Simulation summary

formula, space group, system, functional, remark, result, experimental value
copper manganese oxide CuMnO2, P-1, -2% equibiaxial strain in (001), PBEsol, -, hole effective mass mh* harmonically averaged over directions 1.997 mₑ; maximum spin magnetic moment on a single atom 3.431 μB; strain energy Es 5.603 meV per atom; ⟨σ∥⟩ (tension positive) -3.800 GPa, "unstrained CuMnO2 (triclinic low-temperature crednerite (C-1 setting), P-1): ordered moment 3.03 μB (for Mn, 4 K, neutron powder diffraction)"
intermetallic ZrFe2In, P4/mmm, -, r2SCAN+SOC, -, density of electronic states g(E) within roughly 0.2 eV on either side of the Fermi level 0.908 states/eV per atom; maximum spin magnetic moment on a single atom 2.091 μB; maximum absolute local orbital moment 0.100 μB, -
HgMn3Se3Te, P3m1, "collinear AFM, moments changing sign from one (11-20) plane to the next", r2SCAN+rVV10, -, maximum spin magnetic moment on a single atom 4.408 μB; energy referenced to the solution from a ferromagnetic initial guess -94.62 meV per Mn atom, -
Sr2Mo2NO5, P4/mmm, -, MACE-MPA-0 (machine-learned potential), -, incompressibility 147 GPa, -
SiH4, I-43m, -2.4% equibiaxial strain in (111), HSE06+D3, doubtful: two programs disagree under rVV10, a-axis lattice constant 5.128 Å, -
Pt4Au2Se3S3, P3m1, -, LAK, doubtful: it includes the strain energy of another functional's geometry, formation energy per atom -0.3 eV/atom, -
intermetallic Ta5Ga6, Cmmm, -, r2SCAN, -, volume 16 Å³/atom, -
RbHSe, P21/m, -, PBE0, -, volume 30 Å³/atom, -